Crystal & Space group & System & Theory & Remark & Volume [Å³/atom] & measured \\
\hline
α-cristobalite-like CO2 & P41212 & - & DFT-PBE & - & 7.8 & CO2 (Pa-3): volume = 14.82 Å³/atom (150 K, diffraction) \\
hcp Re & - & - & DFT (LDA) & - & 14.3 & volume = 14.71 Å³/atom (diffraction) \\
Ga₃Al₂As₄Sb & R3m & (0001) biaxial strain, ε = +0.8% & SevenNet-l3i5 (machine-learned potential) & - & 25.1 & - \\
PbSnSTe & Pmm2 & (001) biaxial strain, ε = +3% & DFT-r2SCAN & - & 32.5 & - \\
Ge₂Bi₂Te₅ & Cm & (100) biaxial strain, ε = +2% & DFT-PBEsol & - & 33.6 & - \\
TaV₄WC₆ & P6̄ & - & PET-OMat-S (machine-learned potential) & - & 9.8 & - \\
MgGa₂Sb₂ & R3̄m & - & MACE-MPA-0 (machine-learned potential) & - & 27.1 & - \\
TaCoAl & Cmmm & at 1.5 GPa & MACE-MPA-0 (machine-learned potential) & doubtful: it relaxed to a cell whose proportions differ from the given one's by over 8% & 14.1 & - \\
wurtzite CdS & - & - & optB88-vdW & - & 26.0 & volume = 25.12 Å³/atom (diffraction) \\
ZnCdAl & P4mm & uniaxially strained by -3% along [110] & DFT (LDA) & - & 16.9 & - \\
In₃AlN₄ & P4̄3m & - & RPBE & - & 14.8 & - \\
Cd₄SnS₃Te₂ & I4mm & - & DFT-PBE & - & 25.3 & - \\
SnSi₃O₈ & P3 & (0001) biaxial strain, ε = -1.5% & DFT-PBEsol & - & 17.2 & - \\
wurtzite MgSe & P63mc & - & SevenNet-0 (machine-learned potential) & - & 27.0 & - \\
Rb₂MnHgF₆ & Fm3̄m & - & DFT-PBEsol & - & 16.7 & - \\
VMoN₂ & R3̄m & - & DFT-PBE & doubtful & 9.4 & - \\